DFT results

formula	symmetry	case	theory	remark	result	experiment
AlGeO3	P-31m	at 5 GPa	evGW0@PBEsol	-	calculated band gap 6.7 eV	-
AgBS2	Cc, monoclinic	at 4 GPa	DFT-r2SCAN	-	lowest optical phonon at the zone centre (negative if imaginary) 52.08 cm⁻¹; mean electronic relative permittivity 6.729; long-wavelength refractive index (mean over directions) 2.594	-
HfTi3N4	Pmm2	-	DFT (LDA)	-	density of states within about 0.2 eV of the Fermi level 0.343 states/eV per atom	-
SiGe	P3m1, trigonal	-	GFN1-xTB (tight binding)	-	volume 23 Å³/atom	-
Bi4Sb2Se3	P-3m1, trigonal	on the lattice of Bi4As2Se3	PET-MAD-S 1.6+D3(BJ) (machine-learned potential)	-	lowest optical phonon at the zone centre (negative if imaginary) 27.68 cm⁻¹	-
CaSn3Se4	Pm-3m, cubic	-	DFT-PBEsol	-	bulk modulus 56 GPa	-
Mo2In3Sb	Fmm2, orthorhombic	-	AM05	-	density of states within about 0.2 eV of the Fermi level 0.460 states/eV per atom	-
NbNi2Cu	I4/mmm, tetragonal	-	DFT-PBEsol	without LO-TO splitting	highest zone-center phonon frequency 247 cm-1	-
HfZrS2Se2	Cm, monoclinic	+2% uniaxial strain along [010]	r2SCAN+D3(BJ)	-	energy relative to the unstrained cell 3.654 meV/atom; uniaxial stress, positive in tension 2.413 GPa	-
Na2CaHfTe4	P2/m, monoclinic	at 8 GPa	DFT (LDA)	-	lowest optical phonon at the zone centre (negative if imaginary) 47.64 cm⁻¹	-
MnSnO3	R-3, rhombohedral	on the lattice of MgSnO3	DFT-PBEsol	-	density of states within about 0.2 eV of the Fermi level 0.331 states/eV per atom; spin polarisation near the Fermi level 99.72 %; largest spin moment on one atom 4.161 μB	-
ZnHgTe2	P3m1, trigonal	+1.5% biaxial strain in the (11-20) plane	DFT-r2SCAN	without LO-TO splitting	highest zone-center phonon frequency 176 cm-1	-
GdFe2Si2	I4/mmm, tetragonal	-	mBEEF	-	net magnetic moment 0.3 μB/atom	-
HgZnSeTe	R3m, rhombohedral	-	DFT-r2SCAN	-	lattice constant a 4.348 Å; lattice constant c 42.51 Å; density 6.765 g/cm³; mean distance to the nearest neighbour 2.604 Å	-
Mg2LaBiO6	R-3, rhombohedral	-	DFT-PBEsol	-	calculated smallest direct gap 2.092 eV	-
In2Al5As4Bi3	R3m, rhombohedral	+1.6% uniaxial strain along [1-100]	MACE-MPA-0 (machine-learned potential)	-	volume 29 Å³/atom	-
V4SiGe3	R3, rhombohedral	-	DFT (LDA)	doubtful: it includes the strain energy of another functional's geometry	energy of mixing from VGe and VSi in the P213 structure 6.328 meV/atom	-
SrN3Br	P21/m, monoclinic	-	BEEF-vdW	-	volume 19 Å³/atom	-
MgHfN2	I41/amd, tetragonal	+2.4% uniaxial strain along [100]	optB88-vdW	-	calculated band gap 0.8 eV	-
fct CoPt	-	+1% uniaxial strain along [001]	SevenNet-l3i5 (machine-learned potential)	-	energy relative to the unstrained cell 0.720 meV/atom; uniaxial stress, positive in tension 1.714 GPa	-
Sc3CoIn2	P4/mmm, tetragonal	+1.2% biaxial strain in the (110) plane	DFT-HSE06	doubtful	spin polarisation near the Fermi level 7.43 %	-
InAl3AsSb3	Cm	at 1 GPa	DFT-r2SCAN	without LO-TO splitting	highest zone-center phonon frequency 354 cm-1	-
zinc-blende BeSe	F-43m	-1.5% biaxial strain in the (001) plane	DFT (LDA)	-	volume 16 Å³/atom	-
Ga7P2As4Sb	R3m, rhombohedral	-	MACE-MPA-0 (machine-learned potential)	-	volume 24 Å³/atom	-
Sr4SSe3	Pmmm, orthorhombic	-	WC	-	hole mass (harmonic mean over directions) 0.412 m_e	-
2H-TaS2	-	-	BEEF-vdW	-	volume 21 Å³/atom	volume 19.18 Å³/atom (diffraction)
L12 TaCo3	Pm-3m	+0.8% biaxial strain in the (111) plane	EAM (force field)	-	volume 12 Å³/atom	unstrained TaCo3 (Pm-3m): volume 12.36 Å³/atom (diffraction)
TaNbPt8	P4/m, tetragonal	-	DFT-r2SCAN	-	density of states within about 0.4 eV of the Fermi level 0.941 states/eV per atom; highest zone-centre vibration of the computed cell 187.6 cm⁻¹; energy of mixing from TaPt4 and NbPt4 in the I4/m structure -0.362 meV/atom	-
SrZn2GaSn	Imm2, orthorhombic	-	DFT-HSE06	-	calculated band gap 0.0 eV	-
AlHBr	Immm, orthorhombic	-	DFT-PBEsol	-	lowest optical phonon at the zone centre (negative if imaginary) -254.6 cm⁻¹	-
W	Pm-3n	-	PET-OMat-S (machine-learned potential)	-	volume 16 Å³/atom	volume 16.42 Å³/atom (diffraction)
Ti6NiAs2	P-62m, hexagonal	-	PET-OMat-S (machine-learned potential)	-	formation energy -0.7 eV/atom	-